HSE06 gives Cu2SnSiAs4 (space group I-42m, tetragonal) a formation energy of 0.0 eV per atom. HSE06 gives Y4Al3GaO12 (space group P-1) a computed band gap of 7.4 eV. mBJ predicts that MnGe2I6 (space group C2/m) has a net magnetic moment of 0.6 μB per atom. LDA predicts that TiNbSe4 (space group P2/m, monoclinic) has a volume of 20 Å³ per atom. r²SCAN gives La2AgGa3 (space group P3m1, trigonal) (at 1.5 GPa) a lowest optical phonon at the zone centre (negative if imaginary) of 88.75 cm⁻¹. SevenNet-l3i5 (machine-learned potential) gives LaZrTaO6 (space group P4_2nm, tetragonal) a formation energy of -3.2 eV per atom. PBEsol predicts that SnSi3 (space group Cm) has a lowest optical phonon at the zone centre (negative if imaginary) of 52.41 cm⁻¹. PBEsol predicts that TaNb3Pt (space group Cmmm, orthorhombic) has a formation energy of -0.2 eV per atom. Stillinger-Weber (force field) gives Cd2Hg2Se3Te (space group P3m1) a shear modulus (Hill average) of 21.21 GPa, a Young's modulus (Hill average) of 55.59 GPa, an elastic constant C11 of 77.78 GPa, an elastic constant C12 of 35.52 GPa, an elastic constant C13 of 32.30 GPa and an elastic constant C33 of 83.64 GPa. evGW0@PBEsol gives AgHS (space group Aem2) (+1.5% biaxial strain in the (100) plane) a computed band gap of 3.3 eV. PBEsol gives Cu2PbTe3 (space group Imm2, orthorhombic) (remark: without LO-TO splitting) a highest zone-center phonon frequency of 186 cm⁻¹. PBEsol gives Sr2AsCl (space group R-3m) a computed band gap of 1.2 eV. LDA predicts that CuAlSiSe4 (space group I-4, tetragonal) has a mean electron effective mass of 0.21 electron masses. evGW@r²SCAN gives Sc3In2GaN6 (space group P3m1, trigonal) a computed smallest direct gap of 2.336 eV. Experimentally, SrFeO3 (Pm-3m) has a highest zone-centre phonon of 559 cm⁻¹ (cubic perovskite, 300 K, far-infrared ellipsometry). PBEsol gives cubic perovskite SrFeO3 (space group Pm-3m) (remark: without LO-TO splitting) a highest zone-center phonon frequency of 539 cm⁻¹. PET-OMAD-S (machine-learned potential) predicts that orthorhombic lanthanum yttriate (+1.2% biaxial strain in the (001) plane) has an energy relative to the unstrained cell of 2.646 meV/atom and a mean in-plane stress, positive in tension of 2.331 GPa.